First-principles data

- PdSrTe (space group I4$_1$md): PBEsol elastic constant C44 18.01 GPa, Poisson's ratio (Hill average) 0.339, longitudinal speed of sound in a polycrystal 3.723 km/s, transverse speed of sound in a polycrystal 1.836 km/s, elastic Debye temperature 206.4 K
- LaGa2 (space group P6/mmm): SevenNet-0 (machine-learned potential) elastic constant C44 18.13 GPa, Poisson's ratio (Hill average) 0.378, longitudinal speed of sound in a polycrystal 3.740 km/s, transverse speed of sound in a polycrystal 1.657 km/s, elastic Debye temperature 192.8 K
- CN$_4$Ti$_5$ (space group I4/mmm): PET-MAD-S 1.6 (machine-learned potential) elastic constant C44 133.1 GPa, Poisson's ratio (Hill average) 0.234, longitudinal speed of sound in a polycrystal 9.390 km/s, transverse speed of sound in a polycrystal 5.535 km/s, elastic Debye temperature 856.6 K [measured: CN4Ti5 (alloy, Fm-3m): Poisson's ratio = 0.212 (298 K, sound velocity)]
- Zr2MoCu (space group P4/mmm): MACE-MPA-0 (machine-learned potential) elastic constant C44 37.01 GPa, Poisson's ratio (Hill average) 0.333, longitudinal speed of sound in a polycrystal 4.762 km/s, transverse speed of sound in a polycrystal 2.382 km/s, elastic Debye temperature 302.6 K
- Sc2Mn3Ge (space group P63/mmc): MACE-MPA-0 (machine-learned potential) elastic constant C44 47.97 GPa, Poisson's ratio (Hill average) 0.331, longitudinal speed of sound in a polycrystal 5.521 km/s, transverse speed of sound in a polycrystal 2.775 km/s, elastic Debye temperature 377.4 K
- AsHf$_4$P$_2$Sb (space group P-6m2): PET-OMAD-S (machine-learned potential) elastic constant C44 123.8 GPa, Poisson's ratio (Hill average) 0.255, longitudinal speed of sound in a polycrystal 4.705 km/s, transverse speed of sound in a polycrystal 2.697 km/s, elastic Debye temperature 333.3 K
- AgMgSn$_2$Sr (space group I-4m2): PET-OMAD-S (machine-learned potential) elastic constant C44 26.57 GPa, Poisson's ratio (Hill average) 0.279, longitudinal speed of sound in a polycrystal 3.664 km/s, transverse speed of sound in a polycrystal 2.029 km/s, elastic Debye temperature 228.1 K
- CaTiIr2Ge (space group I-4m2): PET-OMAD-S (machine-learned potential) elastic constant C44 35.07 GPa, Poisson's ratio (Hill average) 0.386, longitudinal speed of sound in a polycrystal 4.281 km/s, transverse speed of sound in a polycrystal 1.844 km/s, elastic Debye temperature 236.1 K